Simulation summary

1. monoclinic ordered Sn0.25Si0.75O2 (C2), +1.5% equibiaxial strain in (001): rigid-ion Morse (force field) strain energy 0.658 meV/atom, average in-plane stress (tensile positive) 0.458 GPa
2. LaLuO3 (R-3c), at 8 GPa: MACE-MPA-0 (machine-learned potential) mean atomic volume 14.0 Å^3/atom
3. Cd3ICl5, two-dimensional (2D) nanosheet: HSE06@PBE (remark: doubtful) electron affinity (EA) 3.19 eV
4. orthorhombic Ni2Ru (Amm2): MS2 DOS near EF (about ±0.2 eV) 1.339 states/eV per atom
5. Sb2Se2Te, two-dimensional (2D) nanosheet, uniaxial strain of +2.25% in the sheet plane, transverse to the shortest primitive vector: r2SCAN meta-GGA mean nearest-neighbor separation 2.875 Å, distance between the outermost atomic planes 7.080 Å, minimum first-shell coordination distance d_min of Sb 2.805 Å, longest Sb–neighbour distance in the first coordination sphere 3.169 Å, resulting in-plane strain in the transverse direction -0.661 %
6. tetragonal Co4RuSi10 (I4/mmm), +2% biaxial strain in (001), no Poisson relaxation: PET-OMat-S (machine-learned potential) strain energy 8.829 meV/atom, average in-plane stress (tensile positive) 5.063 GPa
7. trigonal MoNbN2 (P3m1): DFT (PBEsol) formation energy -0.58 eV/atom
8. hexagonal TiWS2Se2 (P-6m2): RPBE DOS near EF (about ±0.2 eV) 0.202 states/eV per atom
9. orthorhombic ordered Mo0.5W0.5N (Imm2): DFT (PBEsol) DOS near EF (about ±0.2 eV) 0.527 states/eV per atom, average Fermi velocity 5.855 10⁵ m/s
10. hexagonal BiIn3Pd8 (P-6m2): DFT (PBEsol) DOS near EF (about ±0.4 eV) 0.453 states/eV per atom
11. Nb2Se2STe, sheet: PW91 DOS near EF (about ±0.2 eV) 0.840 states/eV per atom
12. monoclinic Nb3Sc (P2/m), uniaxial strain ∥ [100]: -2%: DFT (PBE) DOS near EF (about ±0.2 eV) 1.300 states/eV per atom, uniaxial stress σ (positive in tension) -1.553 GPa
13. monoclinic Ga2AgNaS4 (C2/m), at 1 gigapascals: DFT (PBE) electron effective mass 0.16 m_0
14. monoclinic AgCrO2 (silver chromium dioxide) (P2/m): RPBE directionally averaged hole effective mass (harmonic mean) 2.677 m_0, maximum spin magnetic moment on a single atom 2.583 Bohr magnetons
15. NiPb2 (Pnnm): revPBE (remark: without LO-TO splitting) highest Γ-point phonon frequency 183 1/cm
16. monoclinic AlIn4N3Sb2 (Cm): DFT (PBEsol) mean atomic volume 19.6 Å^3/atom
17. cubic ZrAl2 (zirconium dialuminide) (Fd-3m): SCAN calculated electronic band gap 0.00 eV; vs measured: ZrAl2 (P63/mmc): band gap = 0 eV (a metal, no gap)
18. trigonal CaMg2N2 (calcium magnesium nitride) (P-3m1): WC calculated minimum direct energy gap 2.144 eV; vs measured: band gap = 3.25 eV (powder, optical reflectance)
19. L12 MgAg3 (Pm-3m), +1.5% biaxial strain in the (001) plane, other dimensions held: MACE-MPA-0 (machine-learned potential) (remark: without LO-TO splitting) highest Γ-point phonon frequency 186 1/cm
20. orthorhombic CuInS (Pma2): rVV10 mean atomic volume 24.6 Å^3/atom
21. rhombohedral ordered Cr2S1.5Se1.5 (R3), [0001] axis strained by +1.6%, remaining dimensions unchanged: r2SCAN meta-GGA magnetization M 0.00 Bohr magnetons per atom
22. GeSSe, two-dimensional (2D) nanosheet: DFT (PBEsol) frequency of the lowest Γ-point optical mode (negative values denote imaginary frequencies) 121.7 1/cm
23. HfTe2I2, sheet: r2SCAN meta-GGA unit-cell parameter a 7.441 Å, b 13.41 Å, mean nearest-neighbor separation 2.843 Å, distance between the outermost atomic planes 4.738 Å
24. trigonal HgCdMgTe3 (P3m1): DFT-LDA electron effective mass 0.05 m_0